Computed values

La2Mn3AuSi4 (P-4m2) was studied in PET-OMat-S (machine-learned potential) (remark: without LO-TO splitting), where its top zone-centre optical mode equals 340 1/cm.
Within DFT (PBE), tetragonal KRbBrI (P4/mmm) (+3.6% equibiaxial strain in (001), other strain components zero) (remark: without LO-TO splitting) is found to have a top zone-centre optical mode of 92 1/cm.
cubic perovskite TiSrO3 (ε = +2% along [001], all other strain components zero) was studied in DFT (PBE) (remark: without LO-TO splitting), where its top zone-centre optical mode equals 500 1/cm. As measured, unstrained TiSrO3 (cubic perovskite, Pm-3m) has a highest zone-centre phonon of 546 cm⁻¹ (earlier experimental reports).
Within SevenNet-l3i5 (machine-learned potential), NbVN2 (Pmm2) (+1.6% biaxial strain in the (001) plane, other dimensions held) (remark: without LO-TO splitting) is found to have a top zone-centre optical mode of 596 1/cm.
A 2D sheet of Mo2Te3S was studied in Stillinger-Weber (force field) (remark: without LO-TO splitting), where its top zone-centre optical mode equals 458 1/cm.
Within GFN1-xTB (tight binding), AlGa4As5 (R3m) (remark: without LO-TO splitting) is found to have a top zone-centre optical mode of 332 1/cm.
Within DFT (LDA), rock-salt ScP (remark: without LO-TO splitting) is found to have a top zone-centre optical mode of 334 1/cm.
Within CHGNet 0.3.0 (machine-learned potential), Ag2S (Pn-3m) (remark: without LO-TO splitting) is found to have a top zone-centre optical mode of 283 1/cm.
SiSb2O7 (P63/m) was studied in DFT (r2SCAN) (remark: without LO-TO splitting), where its top zone-centre optical mode equals 1024 1/cm.
Within GFN1-xTB (tight binding), monoclinic In5PAs3Sb (Cm) (remark: without LO-TO splitting) is found to have a top zone-centre optical mode of 327 1/cm.
Within DFT (PBE), orthorhombic Au2Se3 (Fdd2) (remark: without LO-TO splitting) is found to have a top zone-centre optical mode of 220 1/cm.
rhombohedral RuZrN2 (R-3m) (ε_biax = +2% in the (0001) plane) was studied in DFT (PBE) (remark: without LO-TO splitting), where its top zone-centre optical mode equals 544 1/cm.